Computed values

ZrVSe2Te2 (Pm), two-dimensional (2D) nanosheet, 2-layer | PBE+D3(BJ) | D(E) averaged from about 0.2 eV below to about 0.2 eV above EF: 0.508 states/eV per atom | spin polarisation near the Fermi level: 61.70 % | largest local spin magnetic moment μ_spin: 1.377 μ_B
Al2GaNP2 (11-20) surface (P3m1), t_film = 7.3 Å | PBE (remark: doubtful: it includes the strain energy of another functional's geometry) | specific surface energy: 0.60 J/m2
ordered Hf0.25Zr0.75O2 (I-42m), Y atom occupying a Zr lattice site (Y_Zr) (site 1 of 2), 1 out of 6 | HSEsol | calculated largest energy gap near the Fermi level: 5.282 eV | calculated energy separation between the highest filled and lowest empty states: 0.000 eV | net magnetic moment of the simulation cell (spin only): 0.988 μ_B | largest local spin magnetic moment μ_spin: 0.127 μ_B
Sn (elemental tin) (Cmce), (0 0 1) surface plane, t_film = 6.5 Å | PBEsol (remark: doubtful) | D(E) averaged from about 0.2 eV below to about 0.2 eV above EF: 0.563 states/eV per atom
hexagonal close-packed aluminium | PBEsol | V/N: 16.3 Å³ per atom [measured: Al (Fm-3m): volume 16.60 Å³/atom (diffraction)]
LiSr2CoN2 (P42/mnm), neutral antisite Li on the Co sublattice (Li_Co), 24-atom supercell | TPSS | net magnetic moment of the simulation cell (spin only): 6 μ_B | largest local spin magnetic moment μ_spin: 1.551 μ_B
PtPb4 (1 0 0) surface (P4/nbm), t_film = 13.4 Å | PBE | D(E) averaged from about 0.2 eV below to about 0.2 eV above EF: 0.548 states/eV per atom
Hg4GaVO8 (F222), neutral Hg vacancy (Vac_Hg) (site 2 of 2), 28-atom cell, chemical potentials of the pure elements | PBEsol | formation enthalpy: 3.12 eV